Computed values

Calculations on Ag2Y7CaGeSi6As3 (R3m, no. 160) (pH: 1) with a Pourbaix diagram (r2SCAN, with tabulated energies of ions and oxides) yield an energy above the Pourbaix hull at pH = 1 and E = 0.7 V of 5.24 eV per atom, a fraction of non-O, non-H atoms dissolved or released as gas at pH 1 and 0.7 V of 100 % and a volume of O-bearing solid corrosion products normalized to the volume of material consumed (pH 1, 0.7 V) of 0.0.